C6H7N3O2 (P21/c): theory against experiment

Volume. Calculations give 8.85 Å³/atom with r2SCAN+rVV10. In the lab it is 9.12 Å³/atom (200 K, diffraction).